At the RPBE level, the (110) surface of NiRu (P4/mmm) (7.2 Å film) shows a density of states within about 0.2 eV of the Fermi energy of 1.718 states/eV per atom. As measured, VCo2Al (Fm-3m) has an ordered moment of 0.92 μB (for Co). According to DFT-r2SCAN, Heusler VCo₂Al has a density of states within about 0.2 eV of the Fermi energy of 0.311 states/eV per atom, a mean Fermi velocity ⟨v_F⟩ of 3.182 10⁵ m/s, a near-E_F spin polarization of 98.12 % and a largest atomic spin magnetic moment of 1.101 μB. At the DFT-PBEsol level, Hf₄ZrN₅ (No. 71) shows a density of states within about 0.2 eV of the Fermi energy of 0.294 states/eV per atom. At the DFT-PBEsol level, the (112̄0) face of TiHfCN (No. 166) (thickness t = 4.7 Å) shows a density of states within about 0.2 eV of the Fermi energy of 0.487 states/eV per atom. At the PBE+D3(BJ) level, an isolated sheet of TaMoS₄ (No. 8) (2-layer) shows a density of states within about 0.2 eV of the Fermi energy of 0.446 states/eV per atom. According to DFT-PBEsol, a (112̄0)-oriented film of VTaC₂ (t_film ≈ 9 Å, surface ∥ parent {110}_cubic, outermost V → W) has a density of states within about 0.2 eV of the Fermi energy of 0.449 states/eV per atom. At the DFT-PBE level, the (010) face of TaTiO₄ (No. 65) (thickness t = 13.6 Å) shows a density of states within about 0.2 eV of the Fermi energy of 0.416 states/eV per atom, a near-E_F spin polarization of 70.03 % and a largest atomic spin magnetic moment of 0.419 μB. At the r2SCAN+D3(BJ) level, an isolated sheet of WMoTe₄ (No. 31) (2-layer) shows a density of states within about 0.2 eV of the Fermi energy of 0.159 states/eV per atom. According to DFT-PBE, the (11-20) surface of WMoN2 (P3m1) (7.0 Å film) has a density of states within about 0.2 eV of the Fermi energy of 0.557 states/eV per atom. According to DFT (LDA), the (112̄0) face of CoCuSn₂ (No. 164) (thickness t = 6.0 Å) has a density of states within about 0.2 eV of the Fermi energy of 0.769 states/eV per atom. At the DFT-r2SCAN level, the (001) face of cubic Mo₄GaS₈ (thickness t = 14.7 Å) shows a density of states within about 0.2 eV of the Fermi energy of 0.245 states/eV per atom, a near-E_F spin polarization of -43.35 % and a largest atomic spin magnetic moment of 0.190 μB. At the PW91 level, the (10-10) surface of SiC (P63/mmc) (12.5 Å film) shows a density of states within about 0.2 eV of the Fermi energy of 0.377 states/eV per atom. At the PBEsol+U level, the (112̄0) face of titanium monoxide (No. 187) (thickness t = 7.0 Å) shows a density of states within about 0.2 eV of the Fermi energy of 0.755 states/eV per atom. According to DFT-r2SCAN, the (101̄0) face of stage-1 LiC₆ (thickness t = 7.5 Å) has a density of states within about 0.2 eV of the Fermi energy of 0.276 states/eV per atom. At the AM05 level, the (0001) face of Ag₂In₃ (No. 164) (thickness t = 11.7 Å) shows a density of states within about 0.2 eV of the Fermi energy of 0.403 states/eV per atom. According to DFT-PBEsol, the (100) face of V₂Al₅ (No. 127) (thickness t = 9.0 Å) has a density of states within about 0.2 eV of the Fermi energy of 0.939 states/eV per atom. According to DFT-PBEsol, a (111)-oriented film of ruthenium (around 13 angstroms thick, outermost ruthenium swapped out for palladium) has a density of states within about 0.2 eV of the Fermi energy of 1.198 states/eV per atom. When Fe (Im-3m) is measured, the ordered moment is 2.175 μB (α, for Fe, 300 K, spin moment). According to DFT-r2SCAN, α-iron has a density of states within about 0.2 eV of the Fermi energy of 0.709 states/eV per atom, a mean Fermi velocity ⟨v_F⟩ of 4.440 10⁵ m/s, a near-E_F spin polarization of -48.37 % and a largest atomic spin magnetic moment of 2.677 μB. At the PBE+D3(BJ) level, TiSn2S4Se2 (C2/m) shows a density of states within about 0.2 eV of the Fermi energy of 0.194 states/eV per atom. According to DFT-PBE, the (001) face of rock-salt manganese sulfide (thickness t = 10.2 Å) (remark: not the ground state) has a density of states within about 0.2 eV of the Fermi energy of 0.391 states/eV per atom, a near-E_F spin polarization of 11.55 % and a largest atomic spin magnetic moment of 4.152 μB. According to DFT (LDA), Ti₄Al₂CN (No. 164) has a density of states within about 0.2 eV of the Fermi energy of 0.438 states/eV per atom. At the DFT-PBE level, the (100) face of Mo₃B₂ (No. 127) (thickness t = 6.0 Å) shows a density of states within about 0.2 eV of the Fermi energy of 0.503 states/eV per atom. According to DFT-PBE, HfTiN₂ (No. 59) has a density of states within about 0.2 eV of the Fermi energy of 0.361 states/eV per atom. According to DFT-PBEsol, the (101̄0) face of AlCu (No. 166) (thickness t = 5.6 Å) has a density of states within about 0.2 eV of the Fermi energy of 0.386 states/eV per atom.